[Boltzmann equation in PET-MAD, on a structure that the potential relaxed and DFT didn't] InAlSb2 (space group P-4m2), temperature: 300, grain: 20: orientationally averaged lattice thermal conductivity κ_lat with grain-boundary scattering (d = 20 nm, T = 300 K, ML potential, BTE) = 2.48 W/m·K
[r²SCAN] Zr3AlN (space group Cmcm): phonon-limited resistivity at 300 K along the most conductive direction (r2SCAN) = 15.87 μΩ-cm
[isotropic Eliashberg theory in r2SCAN] Hf3InC2 MAX phase: superconducting critical temperature T_c from the isotropic Eliashberg equations = 0.0 K
[r2SCAN+U] sodalite-type Ca4Al6O13: D_calc = 2.59 g cm⁻³, decomposition energy (negative if stable) = 38 meV/atom [experimental value: density = 2.5 g/cm³ (sodalite type, single crystal, directly measured density)]
[HSE] Rb2Tl12Te7 (space group No. 147): atomic volume = 38.5 Å³ per atom
[r²SCAN] CoNiSi4 (space group No. 166): shear modulus G = 88 GPa, Young's modulus (Y) = 228 GPa
[r2SCAN+D4] Sb2Te3 (space group No. 12): shear modulus G = 8 GPa, Young's modulus (Y) = 21 GPa [experimental value: Sb2Te3 (R-3m): shear modulus = 18 GPa (polycrystal, 300 K, resonant ultrasound), Young's modulus = 45 GPa (polycrystal, 300 K, resonant ultrasound)]
[G0W0 with the Wannier-Mott model (from r2SCAN)] In4Te3S (space group P63mc) (remark: with the binding by the Wannier-Mott model): calculated optical energy gap from BSE on top of G0W0 = 0.94 eV, lowest direct exciton energy (G0W0+BSE) = 0.94 eV